Simulation summary

Formula  Symmetry  System  Functional  Remark  Result  lab value
Ga$_3$Te$_4$  Fd$\bar{3}$m  zinc on the gallium site (4-fold site), dopant: Zn, 16.7%  SCAN  -  density of states N(E) averaged over approximately E$_F$ ± 0.4 eV 0.226 states/eV per atom  -
In2PAs  P213  -  DFT (PBE)  -  Poisson's ratio from the Hill-averaged bulk and shear moduli 0.267; Vickers hardness H$_V$ from an empirical formula 4.285 GPa  -
rock-salt BaTe  Fm$\bar{3}$m  neutral barium-site vacancy, 32-atom host supercell  AM05  doubtful  total spin moment per cell 0.220 Bohr magnetons; largest local spin magnetic moment μ$_{spin}$ 0.018 Bohr magnetons  -
ordered BiSbTe$_{0.5}$Se$_{2.5}$  -  nanosheet  DFT (PBEsol)  -  electron affinity χ 5.01 eV  -
Sc2GaN3  P-3m1  (10-10) surface, 10.8 Å film  DFT (PBEsol)  -  surface energy γ 2.88 J/m²  -
TiCoGe  P-62m  -  WC  -  density of states N(E) averaged over approximately E$_F$ ± 0.4 eV 0.800 states/eV per atom; spin polarisation of the electronic states near the Fermi level 5.00 %; largest local spin magnetic moment μ$_{spin}$ 0.262 Bohr magnetons  -
Cu2Sb  P4/nmm  (100) surface, 10.1 Å film  DFT (PBE)  -  electron work function 4.54 eV  -
YHf$_2$Zr  Pmm2  -  r2SCAN meta-GGA  -  unit-cell parameter a 3.298 Å; lattice parameter b 5.187 Å; c-axis lattice parameter 5.764 Å  -
(001) GeSiN$_2$O surface  P2$_1$  film 14.4 angstroms in thickness  DFT (PBE)  doubtful: it includes the strain energy of another functional's geometry  surface energy γ 1.50 J/m²  -
Fe3Ge  Pm-3m  (111) surface, 6.2 Å film  DFT (PBE)  doubtful: it includes the strain energy of another functional's geometry  surface energy γ 1.50 J/m²  -
Fe$_3$NiB$_4$  Imm2  -  DFT (PBEsol)  -  density of states N(E) averaged over approximately E$_F$ ± 0.4 eV 0.587 states/eV per atom; spin polarisation of the electronic states near the Fermi level -48.73 %; largest local spin magnetic moment μ$_{spin}$ 1.344 Bohr magnetons  -
ordered Zr$_{0.25}$Ti$_{0.75}$N  C2/m  -  DFT (PBEsol)  -  density of states N(E) averaged over approximately E$_F$ ± 0.4 eV 0.401 states/eV per atom  -
ordered Ga$_{0.5}$Al$_{0.5}$As  C222  -  DFT (PBE)  -  computed maximum bandgap in the neighbourhood of the Fermi energy 0.939 eV; computed energy gap between occupied and unoccupied states 0.939 eV  -
Ti2Pt2GeSi  R3m  -  DFT (PBEsol)  -  Debye temperature (elastic) 347.6 K  -
ordered In$_{0.75}$Al$_{0.25}$P  P$\bar{4}$2m  cadmium on the aluminum site, (001)-oriented, in-plane biaxial strain of -2.4%, 1 of 4 sites doped  DFT (PBEsol)  -  unit-cell parameter a 5.655 Å; c-axis lattice parameter 5.947 Å; average of the 4 shortest interatomic distances from the doping site 2.511 Å; relative change in mean atomic volume 0.876 %  -
CrB-type BaPb  -  -  DFT (PBEsol)  -  unit-cell parameter a 5.300 Å; lattice parameter b 12.64 Å; c-axis lattice parameter 4.781 Å; ρ 7.145 g/cm3; mean distance to the closest neighbouring atom 3.367 Å; shortest interatomic distance 3.097 Å  a = 5.29, b = 12.6, c = 4.78 Å (on the paper's own axes)
GaSb  -  (11$\bar{2}$0)-cut slab, ca. 8 Å thick, outermost antimony exchanged for nitrogen  DFT-LDA  -  computed band-gap energy 0.00 eV  -
ordered Si$_{0.5}$Ge$_{0.25}$Sn$_{0.25}$  R3m  neutral tin-site vacancy, 52-atom cell, chemical potentials of the pure elements  DFT-LDA  doubtful: it includes the strain energy of another functional's geometry  defect formation enthalpy ΔH$_f$ 2.74 eV  -
CSi$_3$  R3m  antimony on the carbon site, site fraction 1/7  DFT (PBEsol)  -  unit-cell parameter a 3.502 Å; c-axis lattice parameter 17.65 Å; average of the 4 shortest interatomic distances from the doping site 2.579 Å; relative change in mean atomic volume 10.28 %  -
Zr4Co4Bi3Sb  P-43m  -  r2SCAN meta-GGA  doubtful: it includes the strain energy of another functional's geometry  ΔE$_{mix}$ vs. F$\bar{4}$3m ZrCoBi and F$\bar{4}$3m ZrCoSb 2.457 meV atom⁻¹  -
SrPbRuFeO6  F-43m  -  AM05  -  computed band-gap energy 0.00 eV  -
BiSbTe$_3$  R3m  nanosheet, 1 monolayer  PBE0@PBE  -  computed band-gap energy 1.80 eV  -
Ge7Si  Amm2  neutral H interstitial, 32-atom cell  MS2  doubtful  total spin moment per cell 0.281 Bohr magnetons; largest local spin magnetic moment μ$_{spin}$ 0.024 Bohr magnetons  -
Sr$_2$TiSnO$_6$  I4/m  -  rigid-ion Morse (force field)  doubtful  volume 12.7 Å3/atom  -
Sn3S2Se4  Cm  sheet, 1 layer  MACE-MPA-0+D3(BJ) (machine-learned potential)  -  cleavage energy 0.37 J/m²  -
MgZn3O4  Cm  (010) surface, 6.5 Å film  r2SCAN meta-GGA  -  electron affinity χ 3.73 eV  -
Bi$_3$SbSeTe$_5$  Pm  nanosheet, 1 monolayer  PBE+D3(BJ)  doubtful  ionization energy 5.26 eV  -
HfZrTiN3  P3m1  neutral Ti vacancy, 24-atom cell, from the pure elements  DFT (PBEsol)  -  defect formation enthalpy ΔH$_f$ 3.61 eV  -
CoPdGe  P4/nmm  -  DFT-LDA  -  net magnetic moment μ 0.12 μB/atom  -
ordered Sn$_{0.2}$Si$_{0.8}$C  I$\bar{4}$m2  neutral carbon-site vacancy (site 3 of 3), 50-atom cell, chemical potentials of the pure elements  r2SCAN meta-GGA  -  defect formation enthalpy ΔH$_f$ 1.90 eV  -
defect chalcopyrite ZnAl$_2$Se$_4$  -  neutral zinc-site vacancy, 35-atom cell, chemical potentials of the pure elements  r2SCAN+D4  doubtful: it includes the strain energy of another functional's geometry  defect formation enthalpy ΔH$_f$ 3.81 eV  -
ordered Sc$_{0.5}$In$_{0.5}$N  I4$_1$/amd  -  DFT (PBEsol)  -  formation enthalpy -0.92 eV per atom  -